Formula & Symmetry & System & Theory & Mean atomic volume [A^3/atom] & experiment \\
\hline
Pd5Ag2As & I4/mmm & -2.25% biaxial strain in the (110) plane & PBEsol & 15.0 & - \\
MoInOF2 & P4/mmm & - & SevenNet-l3i5 (machine-learned potential) & 16.3 & - \\
ordered Ir$_2$Te$_{1.25}$S$_{1.75}$ & No. 1 & -2.4% biaxial strain in the (001) plane & PBEsol & 17.8 & - \\
wurtzite ZnTe & - & -2% uniaxial strain along [11-20] & Stillinger-Weber (force field) & 28.2 & unstrained ZnTe (P63mc): volume 27.59 Å³/atom (diffraction) \\
demicheleite-(Cl) (BiSCl) & No. 62 & - & rev-vdW-DF2 & 25.9 & volume 25.33 Å³/atom (diffraction) \\
Fe$_3$Co$_4$Si & No. 141 & - & PBEsol & 10.8 & - \\
Zn$_6$Te$_5$Se & No. 12 & - & r2SCAN & 22.8 & - \\
La2CuO4 & Cmce & - & MACE-MPA-0 (machine-learned potential) & 14.0 & volume 13.58 Å³/atom (diffraction) \\
Sc2TeS & P4/mmm & - & r2SCAN & 22.0 & - \\
ordered Ta$_{0.5}$Nb$_{0.5}$Pd$_3$ & No. 187 & - & r2SCAN+rVV10 & 15.1 & - \\
YRu2Cd3 & P6/mmm & - & r2SCAN+D3(BJ) & 19.6 & - \\
Cs$_2$InSb & No. 11 & -0.5% uniaxial strain along [010] & PET-OMAD-S (machine-learned potential) & 46.6 & - \\